[rVV10] BiSeI (C2/m): calculated direct band gap = 1.158 eV; vs observed: BiSeI (Pnma): smallest direct gap = 1.39 eV (film, room-temperature photoluminescence peak)
[MACE-MPA-0 (machine-learned potential)] Al3CuRu2 (P2/m): max. Γ phonon freq. (computed cell) = 374.3 cm-1
[HISS] Ca2LaNbO6 (C2/m): calculated bandgap = 5.2 eV
[PET-MAD-S 1.6+D3(BJ) (machine-learned potential)] Fr2TlGaCl6 (Fm-3m): ΔE_f = -1.8 eV atom⁻¹
[DFT (PBEsol)] AgLuO2 (P63/mmc): ΔE_f = -2.3 eV atom⁻¹
[PET-MAD-S 1.6 (machine-learned potential)] Au4GaHf (Cmmm): ΔE_f = -0.4 eV atom⁻¹
[DFT (r2SCAN)] SrPbF6 (Fm-3m): ΔE_f = -2.9 eV atom⁻¹
[HSE06+D3(BJ)] MoS4Se2Ti2 (P-6m2): ΔE_f = -1.2 eV atom⁻¹
[PET-OMat-S (machine-learned potential)] AsGaInP (P-4m2) (remark: without LO-TO splitting): highest phonon wavenumber at q = 0 (without LO–TO splitting) = 326 cm-1
[DFT (PBEsol)] Al4Ga3InLa2 (Amm2), -1.6% [001] uniaxial strain: lowest ω_opt(Γ) (< 0 if imaginary) = 68.03 cm-1
[DFT (PBEsol)] caesium hexafluorobromate (R-3m) (remark: without LO-TO splitting): highest phonon wavenumber at q = 0 (without LO–TO splitting) = 554 cm-1; vs observed: CsBrF6 (R-3): highest zone-centre phonon = 562 cm⁻¹ (powder, Raman)
[hybrid DFT (HSE06)] CrGaO8V2 (C2/m): total magnetic moment per atom = 0.2 Bohr magnetons per atom
[PET-MAD-S 1.6 (machine-learned potential)] nickel germanide (P4/nmm), (110) biaxial strain, ε = -1.5% (remark: without LO-TO splitting): highest phonon wavenumber at q = 0 (without LO–TO splitting) = 324 cm-1
[DFT (r2SCAN)] AgCuHgSiTe4 (I-4): calculated bandgap = 0.2 eV
[PET-OMAD-S (machine-learned potential)] ordered Mg0.5Hg0.5O (R-3m): V/N = 13 Å³ per atom
[hybrid DFT (HSE06)] Be2Zn (Fd-3m): VRH Poisson's ratio = 0.176, longitudinal sound speed in the polycrystalline material = 7.155 km/s, polycrystalline shear wave velocity = 4.488 km/s, elastic Debye temperature θ_D = 683.2 K
[HISS] Ag2ScSi2 (I4/mmm): lowest ω_opt(Γ) (< 0 if imaginary) = 82.28 cm-1
[DFT (PBEsol)] As2BaCaLi2 (P-3m1): V/N = 23 Å³ per atom
[rMS-RPBEl] Cu3RhTi4 (P4mm): V/N = 15 Å³ per atom
[revTPSS] InMg5 (P-62m): V/N = 22 Å³ per atom
[DFT (PBEsol)] CdLa3O (Pm-3m), -1% [110] uniaxial strain (remark: without LO-TO splitting): highest phonon wavenumber at q = 0 (without LO–TO splitting) = 367 cm-1
[MVS] Al3As5BGa (R3m), (0001) biaxial strain, ε = +1.5%: calculated bandgap = 0.7 eV
[PET-MAD-S 1.6 (machine-learned potential)] AsAu2BiCa2 (P3m1): V/N = 25 Å³ per atom
[SevenNet-l3i5 (machine-learned potential)] Ba3Lu4O9 (R32): G_Hill = 56.10 GPa, Hill Young's modulus E_H = 143.3 GPa, elastic stiffness constant C11 = 196.8 GPa, elastic stiffness constant C12 = 75.99 GPa, elastic stiffness constant C13 = 50.32 GPa, elastic stiffness constant C33 = 217.7 GPa
[r²SCAN+D3(BJ)] Br3Cl3Hg4I2 (Fmm2): V/N = 33 Å³ per atom
[DFT (LDA)] Br5GaK4 (I4), (001) biaxial strain, ε = +2%: V/N = 32 Å³ per atom
[DFT (r2SCAN)] CdInSr (C2/m): ⟨d⟩ from the Cd site to its 4 NNs = 3.005 angstrom
[optPBE-vdW] Se2Te (C2/m), [001] axis strained by +2%, remaining dimensions unchanged: energy relative to the unstrained structure = 2.313 meV atom⁻¹, axial stress under uniaxial loading (tensile positive) = 1.325 GPa
[BEEF-vdW] Cd5S4Se2Zn (Pmm2): ΔE_f = -0.7 eV atom⁻¹
[r²SCAN+rVV10] GeLuNi4 (F-43m): mean density of states in a window of roughly ±0.2 eV centred on E_F = 0.773 states/eV per atom
[DFT (r2SCAN)] Cu8NiPt (P4/m), (001) biaxial strain, ε = -0.8%: lowest ω_opt(Γ) (< 0 if imaginary) = 116.0 cm-1
[hybrid DFT (HSE06)] half-Heusler AsCoZr, +2.4% biaxial strain in (001), no Poisson relaxation: calculated direct band gap = 2.414 eV, energy relative to the unstrained structure = 21.61 meV atom⁻¹, direction-averaged in-plane stress σ_ip (positive for tension) = 8.754 GPa